Simulation summary

Within mBEEF, Ga2Al2N3Sb [Cmm2] is found to have a DOS near EF (about ±0.2 eV) of 0.325 states/eV per atom.
Ti3Mo3Ge2Si [P-62m] was studied in DFT (r2SCAN), where its E_f equals -0.55 eV per atom.
Ca2AlC4 [I4/mmm, no. 139] was studied in DFT (r2SCAN), where its calculated band gap equals 0.00 eV.
CuAl2BiSe2 [I-4m2, no. 119] was studied in DFT-PBEsol, where its C44 equals 32.20 GPa, its νH equals 0.317, its polycrystalline longitudinal sound velocity equals 4.124 km s⁻¹, its aggregate shear-wave velocity VS equals 2.135 km s⁻¹ and its elastic Debye temperature θD equals 244.8 K.
Within DFT-PBEsol, CsSnI3 [I4/mcm, no. 140] is found to have a volume of 45.3 Å3/atom. When CsSnI3 (Pnma) is measured, the volume is 43.59 Å³/atom (300 K, diffraction).
Within HSE03, YCu4Si2 [I4/mmm, no. 139] is found to have a DOS near EF (about ±0.2 eV) of 0.281 states/eV per atom.
InAl6Sb3As4 [C2/m, no. 12] (4 GPa) was studied in DFT (r2SCAN), where its DOS near EF (about ±0.4 eV) equals 0.315 states/eV per atom.
Within DFT (r2SCAN), BaPtSn3 [I4mm, no. 107] is found to have an E_f of -0.74 eV per atom.
Sn3P4 [P-43m, no. 215] was studied in MGGAC, where its harmonic average of the effective mass of holes over crystal directions equals 0.459 mₑ.
BaNi [P6_3/mmc, no. 194] was studied in DFT-PBEsol, where its incompressibility equals 42 GPa.
Within MACE-MPA-0 (machine-learned potential), TiMnRu2 [P4/mmm, no. 123] is found to have a Hill shear modulus of 115.5 GPa, a VRH-averaged elastic modulus E of 297.8 GPa, a C11 of 392.7 GPa, a C12 of 170.3 GPa, a C13 of 157.2 GPa and a C33 of 368.5 GPa.
Ba3Sr3S2Se4 [Cm, no. 8] was studied in MACE-MPA-0+D3(BJ) (machine-learned potential), where its E_f equals -2.14 eV per atom.